First-principles data

Compound & Symmetry & Case & experiment & Functional & Remark & Result \\
\hline
YNi4Sn & Cmmm, No. 65 & - & - & DFT (PBEsol) & - & Θ_D (elastic) 387.4 K \\
PtPd2 & Cmcm, No. 63 & - & - & hybrid DFT (HSE06) & - & lowest zone-centre optic mode frequency (negative when imaginary) 108.1 cm^-1 \\
AlCl3 & R-3 & at 1.5 GPa & AlCl3 (C2/m) at ambient pressure: volume 22.09 Å³/atom (diffraction) & HSE06+D3 & - & average volume per atom 21.3 Å3/atom \\
D019 WCo3 & - & [0001] axis strained uniaxially by -3% & - & DFT (PBEsol) & - & computed electronic band gap 0.00 eV \\
Hf2TiSeS5 & Cm, No. 8 & - & - & rev-vdW-DF2 & - & computed electronic band gap 0.38 eV \\
NbMn & Pm-3m, No. 221 & - & - & DFT (r2SCAN) & - & average DOS within approximately ±0.2 eV of the Fermi level 0.292 states/eV per atom; average electron speed at the Fermi level 7.137 10⁵ m/s \\
LaRhBN & P4/nmm, No. 129 & - & - & MACE-MPA-0 (machine-learned potential) & - & arithmetic mean of the Voigt and Reuss shear moduli 68.50 GPa; modulus of elasticity (Hill average) 177.9 GPa; C11 230.5 GPa; C12 121.9 GPa; C13 93.07 GPa; C33 250.6 GPa \\
YAsV2O8 & I-4m2 & - & - & DFT (PBEsol) & - & E_form -2.38 eV per atom \\
Si2SnGe & Cc & +1% uniaxial strain along [001] & - & HSEsol & - & average volume per atom 23.6 Å3/atom \\
VFe2 & I4/mmm & - & - & DFT (PBEsol) & doubtful; without LO-TO splitting & highest optical phonon frequency at Γ 292 cm^-1 \\
SrLi2SiTe4 & I-42m, No. 121 & +2.4% (001) biaxial strain & - & MACE-MPA-0 (machine-learned potential) & - & average volume per atom 30.7 Å3/atom \\
TmBi2O4Br & P4/mmm, No. 123 & -0.75% (001) biaxial strain & unstrained TmBi2O4Br (P4/mmm): volume 16.95 Å³/atom (diffraction) & DFT (r2SCAN) & - & average volume per atom 17.1 Å3/atom \\
2H-ScCuO2 & P63/mmc, No. 194 & [0001] axis strained uniaxially by +1% & unstrained ScCuO2 (3-layer polytype, R-3m): optical gap 3.88 eV (powder, UV-vis absorption spectra) & TASK & - & computed minimum direct energy gap 2.987 eV \\
Ti2N (dititanium nitride) & P-31m, No. 162 & - & - & PET-OMat-S (machine-learned potential) & - & C44 96.75 GPa; Poisson's ratio (Hill) 0.268; polycrystalline longitudinal elastic wave velocity v_l 8.136 km/s; isotropic aggregate V_S 4.579 km/s; Θ_D (elastic) 657.1 K \\
GaAlNP & R3m, No. 160 & pressure: 4 GPa & - & DFT (r2SCAN) & - & average volume per atom 15.0 Å3/atom \\
Re3Si4 & I4/mmm, No. 139 & - & - & DFT-LDA & doubtful: it includes the strain energy of another functional's geometry & E_form -0.33 eV per atom \\
Cs2KLaCl6 & Fm-3m, No. 225 & - & - & DFT (r2SCAN) & - & lowest zone-centre optic mode frequency (negative when imaginary) -49.18 cm^-1; average high-frequency dielectric constant 2.437; n_∞ (orientational average) 1.561; refractive index difference n_e − n_o 0.000 \\
Ti3Ru2In3 & P-62m, No. 189 & - & - & PET-MAD-S 1.6 (machine-learned potential) & - & arithmetic mean of the Voigt and Reuss shear moduli 57.14 GPa; modulus of elasticity (Hill average) 148.8 GPa; C11 217.2 GPa; C12 104.3 GPa; C13 70.60 GPa; C33 208.5 GPa \\
Hf5Ni3 & P4/mmm, No. 123 & - & - & HSEsol+SOC & - & average DOS within approximately ±0.2 eV of the Fermi level 0.527 states/eV per atom \\
Ge2Se & Cmcm, No. 63 & pressure: 2 GPa & - & LAK & - & average DOS within approximately ±0.2 eV of the Fermi level 0.011 states/eV per atom \\
NaFeO6Cl & P312, No. 149 & - & - & DFT (PBEsol) & - & average volume per atom 11.0 Å3/atom \\
Ag8TeF6 & R-3, No. 148 & - & - & SevenNet-0 (machine-learned potential) & - & incompressibility 55 GPa \\
Ga3AsSb2 & P3m1, No. 156 & pressure: 8 GPa & - & HISS+SOC & - & computed electronic band gap 0.42 eV \\
Be2Pb3S3Se2 & R-3m & - & - & DFT (r2SCAN) & without LO-TO splitting & highest optical phonon frequency at Γ 363 cm^-1 \\
Na2ThSnS4 & P2/m & - & - & DFT (PBEsol) & without LO-TO splitting & highest optical phonon frequency at Γ 288 cm^-1 \\
AgIn5 & P4/mmm, No. 123 & - & - & DFT (PBEsol) & without LO-TO splitting & highest optical phonon frequency at Γ 116 cm^-1 \\
CaMgBiBr & R-3m, No. 166 & in the unit cell of CaMgBiI & - & rVV10 & - & lowest zone-centre optic mode frequency (negative when imaginary) 31.12 cm^-1 \\
YbNi4Cd & F-43m, No. 216 & - & - & DFT (PBEsol) & - & lowest zone-centre optic mode frequency (negative when imaginary) 127.9 cm^-1 \\
Al3PAsSb & Cm, No. 8 & - & - & DFT (PBEsol) & - & incompressibility 68 GPa \\
Ti2ZnSn & I-4m2, No. 119 & - & - & rSCAN & - & computed electronic band gap 0.00 eV \\
Ga4AlBN6 & R3, No. 146 & pressure: 4 GPa & - & hybrid DFT (HSE06) & - & computed electronic band gap 4.23 eV \\
Sc2C (discandium carbide) & P-3m1, No. 164 & - & - & HSE06+D3(BJ) & - & average DOS within approximately ±0.2 eV of the Fermi level 0.481 states/eV per atom; average electron speed at the Fermi level 2.765 10⁵ m/s \\